Computed values

| compound | space group | case | theory | remark | result | experiment |
|---|---|---|---|---|---|---|
| CsSr2AsCl2 | #187 | - | DFT-HSE06 | - | theoretical largest gap near EF 1.134 eV; theoretical E_LUMO − E_HOMO 1.134 eV | - |
| ordered YSc0.5Ga0.5N2 | #160 | (11-20)-oriented surface, d_slab = 4.9 Å | DFT-PBE | - | theoretical band gap 0.94 eV | - |
| titanium disulfide | #164 | isolated sheet, 4 layers thick | LDA (VWN) | - | DOS near EF (about ±0.2 eV) 0.192 states/eV per atom | - |
| hexagonal lanthanum oxysulfide | - | (10-11)-oriented surface, d_slab = 6.2 Å | PBEsol+D3(BJ) | - | ionisation energy 4.83 eV | - |
| AgPS3 | C2/m | (110) surface, 11.3 Å film | DFT-PBE | - | ionisation energy 5.76 eV | - |
| MoAlSi | #153 | (0001)-oriented surface, d_slab = 11.0 Å | DFT-PBEsol | - | DOS near EF (about ±0.2 eV) 0.645 states/eV per atom | - |
| GaAlNP | #156 | Vac_Ga^× defect (next to 1 N and 3 P), 32-atom supercell, -1% in-plane biaxial strain, (0001)-oriented in the ordered crystal's frame | RPBE | doubtful: the moment doesn't fit the electron count, so bands are partly filled on this k-mesh | net spin magnetization integrated over the cell 0.551 μB; largest on-site spin moment 0.059 μB | - |
| indium | #166 | (10-11)-oriented surface, d_slab = 11.5 Å | r²SCAN+D3(BJ) | doubtful: it includes the strain energy of another functional's geometry | γ_surf 0.49 J/m2 | In (phase not stated): mean surface energy 0.674 J/m² (high temperature, printed temperature unit doubtful) |
| carbon | #141 | Vac_C^× defect, (001)-oriented, in-plane biaxial strain of -1%, supercell size 32 atoms | DFT-PBEsol | - | net spin magnetization integrated over the cell 2 μB; largest on-site spin moment 0.253 μB | - |
| ScZnInO4 | #74 | Vac_In^× defect, 28-atom supercell, referenced to the pure elements | DFT-PBE | - | ΔEf 7.42 eV | - |
| sphalerite-type cadmium telluride | - | (110)-oriented surface, d_slab = 6.9 Å | DFT-PBEsol | - | mean nearest-neighbour distance 2.761 Å; slab thickness between the outermost nuclei 4.957 Å; shortest interatomic distance 2.748 Å | - |
| scandium tantalate | #4 | - | DFT-PBEsol | - | conduction-band effective mass 1.94 m₀ | - |
| ordered In0.5Ga0.5N | #8 | (010)-oriented surface, d_slab = 5.0 Å | vdW-DF2 | doubtful: it includes the strain energy of another functional's geometry | γ_surf 1.40 J/m2 | - |
| TaIrSi | Pnma | - | DFT-PBE | - | mean atomic volume 15.0 Å³/atom | volume 14.64 Å³/atom (diffraction) |
| cubic strontium fluoride | #225 | (111)-oriented surface, d_slab = 10.1 Å | rev-vdW-DF2 | doubtful: it includes the strain energy of another functional's geometry | γ_surf 0.48 J/m2 | surface energy 0.42 J/m² (single crystal, (111) face, cleavage) |
| HfSnS3Se | #156 | Se_i^× defect, 24-atom supercell, referenced to the pure elements | DFT (LDA) | doubtful: it includes the strain energy of another functional's geometry | ΔEf 1.61 eV | - |